DFT results

Measurements on undoped GaAs0.5Sb0.5 (alloy, F-43m) find a band gap of 0.81 eV.
Task: estimate the HSE06 result for a Zn-for-Ga substitution (Zn$_\text{Ga}$) (site 3 of 4) in Ga$_2$AsSb [No. 31] (1 of 16 replaced).
Answer: theoretical maximum gap around the Fermi energy 0.306 eV and theoretical occupied-unoccupied gap 0.000 eV

Q: What does PBEsol give for a Mn-for-Ta substitution (Mn$_\text{Ta}$) in cubic Laves phase TaCr$_2$ (1 of 8 replaced)?
A: The electronic density of states near the Fermi level (within about 0.4 eV) is 0.957 states/eV per atom, the spin polarization near E$_F$ is 5.91 %, the net μ$_{spin}$ per cell is 4.037 Bohr magnetons and the maximum spin magnetic moment on a single atom is 2.927 Bohr magnetons.

Task: estimate the HSE06 result for the Zr$_2$PtSi$_2$(100) surface [No. 127] (thickness t = 6.3 Å).
Answer: theoretical lowest direct band-gap energy E$_{dir}$ 0.543 eV

Q: What does r2SCANh give for a neutral He interstitial defect (He$_\text{i}$) in Eu$_2$H$_3$Br [No. 164] (24-atom host supercell)?
A: The net μ$_{spin}$ per cell is 56 Bohr magnetons and the maximum spin magnetic moment on a single atom is 6.609 Bohr magnetons.

Task: estimate the r2SCAN+rVV10 result for In2Sb2S3Te3 [Pm].
Answer: electronic density of states near the Fermi level (within about 0.2 eV) 0.195 states/eV per atom

Task: estimate the PBEsol result for a Sc-for-Ge substitution (Sc$_\text{Ge}$) (site 1 of 2) in GeSe$_2$ [No. 43] (1 of 12 replaced) (remark: doubtful).
Answer: net μ$_{spin}$ per cell 0.108 Bohr magnetons and maximum spin magnetic moment on a single atom 0.017 Bohr magnetons

Q: What does PBEsol give for a neutral O-site vacancy (v$_\text{O}$) (site 1 of 4) in ScAgV$_2$O$_7$ [No. 5] (33-atom host supercell)?
A: The average outward displacement of the defect's nearest neighbors is -0.014 Å and the largest displacement of a host atom is 1.350 Å.

Task: estimate the DD-r2SCANH result for a Ga-for-Zn substitution (Ga$_\text{Zn}$) in BeZnS$_2$ [No. 122] (1 of 8 replaced).
Answer: theoretical maximum gap around the Fermi energy 2.646 eV and theoretical occupied-unoccupied gap 0.000 eV

Q: What does PET-OMat-S (machine-learned potential) give for RuZnCd5 [Immm]?
A: The bulk modulus B is 78 GPa.

Task: estimate the HISS result for a (10$\bar{1}$0)-oriented film of Y$_3$Sb$_2$Te (~11 Å slab cut parallel to the {211} planes of the cubic parent structure).
Answer: work function Φ 4.0 eV

Task: estimate the MS0 result for the HfRhCoGa(110) surface [No. 216] (thickness t = 8.6 Å) (remark: doubtful: it includes the strain energy of another functional's geometry).
Answer: surface energy σ 2.1 J/m2

Task: estimate the SOGGA result for a Fe-for-Mn substitution (Fe$_\text{Mn}$) in V$_2$MoMn [No. 123] (1 of 8 replaced) (remark: doubtful: it includes the strain energy of another functional's geometry).
Answer: substitution energy E$_{sub}$ 0.1 eV

Task: estimate the LDA result for Rb$_2$NiBi$_2$ [No. 63].
Answer: maximum spin magnetic moment on a single atom 0.079 Bohr magnetons

Q: What does rMS-RPBEl give for VW$_2$GeSi$_5$ [No. 107] (remark: doubtful: it includes the strain energy of another functional's geometry)?
A: The E$_f$ is -0.3 eV/atom.

Q: What does HSEsol give for the La$_4$AgIn(110) surface [No. 123] (thickness t = 11.1 Å) (remark: doubtful: it includes the strain energy of another functional's geometry)?
A: The surface energy σ is 0.8 J/m2.

In the lab, IrSn4 (I41/acd) shows a volume of 22.66 Å³/atom (diffraction).
Task: estimate the PET-MAD-S 1.6 (machine-learned potential) result for PtSn4-type IrSn$_4$.
Answer: volume 23 Å^3/atom

Q: What does HSE06 give for Zr6CuTe2 [P31m]?
A: The electronic density of states near the Fermi level (within about 0.4 eV) is 0.461 states/eV per atom.

Q: What does BEEF-vdW give for Sc$_3$FeGa$_3$Sn$_2$ [No. 189]?
A: The theoretical bandgap energy is 0.0 eV.

Task: estimate the r2SCAN result for a neutral Cu vacancy (next to 4 Cu, 3 Ga, 3 Sc and 1 Zr) in ScZrCu4Ga2 [P-6m2] (32-atom cell).
Answer: average outward displacement of the defect's nearest neighbors -0.030 Å and largest displacement of a host atom 0.251 Å

Q: What does SCAN give for B2 CoAl [No. 221]?
A: The electronic density of states near the Fermi level (within about 0.4 eV) is 0.448 states/eV per atom.

Q: What does HSE06 give for the TiPtCuAl(110) surface [No. 216] (thickness t = 10.8 Å)?
A: The theoretical bandgap energy is 0.0 eV.

Q: What does r2SCAN give for a Ga-for-Si substitution (Ga$_\text{Si}$) (site 3 of 4) in Pt$_3$Ni$_3$Ge$_2$Si$_4$ [No. 25] (1 of 16 replaced) (remark: doubtful: it includes the strain energy of another functional's geometry)?
A: The substitution energy E$_{sub}$ is -0.4 eV.

Task: estimate the r2SCAN result for the TaPd(100) surface [No. 129] (thickness t = 6.6 Å).
Answer: surface energy σ 2.7 J/m2

Task: estimate the PBEsol result for the Na$_4$InBr$_5$(100) surface [No. 87] (thickness t = 4.8 Å).
Answer: electron affinity (EA) 2.5 eV

Task: estimate the HSE06 result for Ag substituting for Ru in CsCl-type RuSi [Pm-3m] (1 in 16).
Answer: electronic density of states near the Fermi level (within about 0.4 eV) 0.200 states/eV per atom

Q: What does HSE06 give for a neutral Ag-site vacancy (V$_\text{Ag}$) in Pd$_5$AuAg$_2$ [No. 55] (32-atom simulation cell, with respect to the elemental phases) (remark: doubtful: it includes the strain energy of another functional's geometry)?
A: The energy of formation is 1.6 eV.

Q: What does HISS give for TaNb$_3$Al$_{12}$ [No. 10]?
A: The electronic density of states near the Fermi level (within about 0.4 eV) is 0.119 states/eV per atom.

Q: What does MS-B86bl give for a neutral Zr-site vacancy (V$_\text{Zr}$) in ZrTi$_4$N$_2$ [No. 166] (28-atom simulation cell, with respect to the elemental phases) (remark: doubtful: it includes the strain energy of another functional's geometry)?
A: The energy of formation is 1.2 eV.

Task: estimate the PBEsol+D3 result for a neutral Ga-on-Sb antisite defect (Ga$_\text{Sb}$) (site 2 of 7) in Ga$_6$AlSb$_7$ [No. 1] (28-atom simulation cell, with respect to the elemental phases) (remark: doubtful: it includes the strain energy of another functional's geometry).
Answer: energy of formation 1.3 eV

Task: estimate the HSE06 result for the MnPd$_8$(110) surface [No. 139] (thickness t = 11.6 Å) (remark: doubtful: it includes the strain energy of another functional's geometry).
Answer: surface energy σ 1.5 J/m2

Task: estimate the HSE06 result for a Sb-for-Sc substitution (Sb$_\text{Sc}$) in thortveitite (Sc$_2$Si$_2$O$_7$) [No. 12] (x_Sb = 25%).
Answer: theoretical maximum gap around the Fermi energy 4.421 eV and theoretical occupied-unoccupied gap 4.421 eV

Q: What does LDA give for AgNCS [No. 11] (remark: doubtful)?
A: The hole conductivity effective mass (directional harmonic mean) is 0.665 m_e.